Computed values

HSE06 hybrid DFT run on LaIrO3 (Pnma) finished: theoretical electronic band gap = 2.30 eV
r2SCAN meta-GGA run on Y3NiSb3 (P-3m1, trigonal) finished: shear modulus μ = 39 GPa, E-modulus = 99 GPa
r2SCAN meta-GGA run on Y3Zr2Sn2Sb (Cmcm, orthorhombic) finished: shear modulus μ = 53 GPa, E-modulus = 132 GPa
r2SCAN meta-GGA run on Li3CaLuSiN4 (C2/m, monoclinic) finished: compression modulus = 123 GPa
HSE06 hybrid DFT run on Cu2ThTi2O7 (P42212, tetragonal) finished: formation energy from the elements = -2.69 eV atom⁻¹
DD-RSH-CAM with spin-orbit coupling run on ScInAl2O6 (Pmc21, orthorhombic) finished: theoretical DD-RSH-CAM minimum direct gap minus fundamental gap = 0.00 eV
r2SCAN meta-GGA run on CuMgBe2AlO5 (R3m, rhombohedral), (01-12) surface plane (remark: may be polar) finished: surface energy per unit area = 1.26 J m-2
r2SCAN+rVV10 run on YCd2AsSe2 (P-3m1), neutral Se vacancy, Se-rich finished: ΔE_f = 3.67 eV
HSE06 hybrid DFT run on Bi13O20 (I23, cubic) (remark: the magnetic order is undecided) finished: magnetization M = 0.03 Bohr magnetons per atom
r2SCAN meta-GGA run on Fe3Cd (P42/mcm, tetragonal) finished: shear modulus μ = 35 GPa, E-modulus = 96 GPa
DFT (PBEsol) run on BaLa9Al2N8 (P4mm) finished: cell volume per atom = 19.9 A^3/atom
r2SCAN meta-GGA run on GaAl2Sb3 (I-4m2) finished: theoretical electronic band gap = 1.08 eV
r2SCAN meta-GGA run on ScHf5N8 (C2/m) finished: formation energy from the elements = -1.75 eV atom⁻¹
DFT (PBEsol) run on Na3Ca2NbO6 (Fddd) finished: volumetric mass density = 3.72 g cm⁻³, energy relative to competing phases = -14 meV/atom
r2SCAN meta-GGA run on BiGaSn2O8 (Immm, orthorhombic) finished: formation energy from the elements = -1.61 eV atom⁻¹
HSE06 hybrid DFT run on Ru2ZrAl (Fm-3m, cubic) finished: formation energy from the elements = -0.88 eV atom⁻¹
r2SCAN+rVV10 run on I-Cu2MoS4 (I-42m) finished: compression modulus = 33 GPa
r2SCAN+rVV10 run on Ag4PbMg2SnS8 (P-4, tetragonal) finished: shear modulus μ = 13 GPa, E-modulus = 36 GPa
r2SCAN meta-GGA run on Sr2Mn2O4Se (Pnma, orthorhombic) finished: compression modulus = 75 GPa
r2SCAN meta-GGA run on C14 TaCr2 finished: cell volume per atom = 13.7 A^3/atom [measured: volume = 14.11 Å³/atom (diffraction)]
r2SCAN+rVV10 run on RbSr3N8 (P4/nmm, tetragonal) finished: area-weighted mean surface energy from the Wulff construction = 0.37 J m-2, largest {hkl} Wulff area fraction = 43 %, Wulff shape flatness = 1.57, elongation of the equilibrium morphology = 1, formation energy E_f of 5 nm NPs = -0.515 eV atom⁻¹
r2SCAN meta-GGA run on YNi4Si (Cmmm, orthorhombic) finished: magnetization M = 0.00 Bohr magnetons per atom
r2SCANh run on Bi8Ga14TiRuO36 (P1, triclinic) finished: theoretical electronic band gap = 1.51 eV
rev-vdW-DF2 run on Cs2La2S3 (R-3m, rhombohedral) finished: interlayer sliding barrier = 0.02 meV Å⁻², interlayer slip barrier (harder-to-shear interface if there are two) = 0.02 meV Å⁻²
r2SCAN meta-GGA run on HgBeTe2 (I-42d, tetragonal) finished: cell volume per atom = 28.2 A^3/atom
RPA on RPBE's orbitals, for r2SCAN's lowest face run on MgZrN2 (R-3m, rhombohedral) finished: surface energy γ (RPA) = 1.39 J m-2
r2SCAN meta-GGA run on Y2SbO2 (I4/mmm, tetragonal), (101) surface plane finished: workfunction = 4.09 eV
r2SCAN+rVV10 run on TcIn26P26Se (F-43m, cubic) finished: theoretical electronic band gap = 0.00 eV
r2SCAN, against HSE06's band edges run on columbite-type CaNb2O6, H_i finished: donor energy level below the bottom of the conduction band = 1.12 eV, E_A − E_V = 4.57 eV, distance of the deepest charge transition level from the closer band edge = 1.12 eV, ΔE_form(H_i, q = +1, E_F = E_VBM) for a H2 gas reservoir = -2.45 eV
r2SCAN meta-GGA run on NbIr3 (P63/mmc, hexagonal) finished: cell volume per atom = 14.8 A^3/atom [measured: NbIr3 (Pm-3m): volume = 14.72 Å³/atom (diffraction)]
r2SCAN meta-GGA run on Ta17Se4S3 (Pm, monoclinic) finished: formation energy from the elements = -0.44 eV atom⁻¹
r2SCAN meta-GGA run on Y2ScNi2 (R-3, rhombohedral) finished: shear modulus μ = 9 GPa, E-modulus = 26 GPa